ScInN2 (space group P4/mmm) | GGA-PBEsol | hole conductivity effective mass (directional harmonic mean): 0.506 m₀ | Hill-averaged shear modulus GH: 121.1 GPa | E_Hill: 300.9 GPa | elastic stiffness coefficient c11: 383.5 GPa | elastic stiffness coefficient c12: 82.29 GPa
Lu4ScGaAl2O12 (space group R3), -1.2% uniaxial strain along [1-100] | GGA-PBEsol | ΔE vs. the undeformed cell: 1.183 meV/atom | uniaxial normal stress (compression negative): -2.759 GPa
TaNbN2 (space group C2/m), under 3 GPa pressure | GGA-PBE | average volume per atom: 10.7 Å^3/atom
antiperovskite Ca3PbO (space group Pm-3m) | CHGNet 0.3.0 (machine-learned potential) | average volume per atom: 23.4 Å^3/atom; vs measured: volume 22.77 Å³/atom (diffraction)
TiTaNi3Al3 (space group R3m) | PET-OMat-S (machine-learned potential) | Hill-averaged shear modulus GH: 47.72 GPa | E_Hill: 129.0 GPa | elastic stiffness coefficient c11: 220.8 GPa | elastic stiffness coefficient c12: 126.0 GPa | elastic stiffness coefficient c13: 86.35 GPa | elastic stiffness coefficient c33: 264.2 GPa
Rb2SeCl3I3 (space group R3m), at 6 GPa | GGA-PBEsol | length of lattice vector a: 7.123 Å | c lattice constant: 16.89 Å | density: 4.947 g/cm³ | mean nearest-neighbor separation: 2.738 Å | min. Cl–1NN distance: 2.454 Å | first-shell Cl bond distance (max.): 2.454 Å
Mg2CdZnO4 (space group P4/mmm), uniaxially strained by -1% along [110] | DFT-LDA (remark: doubtful: the gap is so narrow that the bands may be crossed or inverted) | computed minimum direct band gap: 1.887 eV
Pb2HfTiO6 (space group Pmm2), +1.6% isotropic strain within the (001) plane | GGA-PBEsol | length of lattice vector a: 4.083 Å | lattice parameter b: 8.063 Å | c lattice constant: 4.127 Å | density: 9.005 g/cm³ | mean nearest-neighbor separation: 2.049 Å | min. Hf–1NN distance: 1.985 Å
GeNBr, two-dimensional crystal | HSE06@PBE | computed E_gap: 2.51 eV
Al3N2P (space group P3m1) | r2SCAN meta-GGA | density: 2.934 g/cm³ | mean nearest-neighbor separation: 1.982 Å | length of lattice vector a: 3.305 Å | c lattice constant: 16.75 Å
CdCuO2 (space group P4/mmm) | SevenNet-l3i5 (machine-learned potential) | compression modulus: 132 GPa
Mg3ScGaO6 (space group R3m), strained +1.5% in shear between [1-100] and [0001] | GGA-PBE | me*: 0.48 m₀
FePt2Ni (space group P4/mmm), +2.4% axial strain along [001] at fixed cross-section | GGA-PBE | near-Fermi-level density of states (DOS, window half-width ≈ 0.2 eV): 1.103 states/eV per atom | average electron speed at the Fermi level: 3.499 10⁵ m/s | spin polarization near EF: -50.55 % | highest spin moment of any atom: 2.993 μB | ΔE vs. the undeformed cell: 6.701 meV/atom | uniaxial normal stress (compression negative): 6.517 GPa
VSnSSe3 (space group Pm) | PBE+D3(BJ) | computed E_gap: 0.00 eV
CaLa2FeO6 (space group R-3), lattice parameters set to SrLa2FeO6 values | GGA-PBEsol | magnetization M: 0.20 μ_B/atom
NiCu (space group C2/m), strained +3.6% in shear between [001] and [010] | GGA-PBEsol | near-Fermi-level density of states (DOS, window half-width ≈ 0.2 eV): 1.102 states/eV per atom | average electron speed at the Fermi level: 2.368 10⁵ m/s | spin polarization near EF: -51.23 % | highest spin moment of any atom: 0.283 μB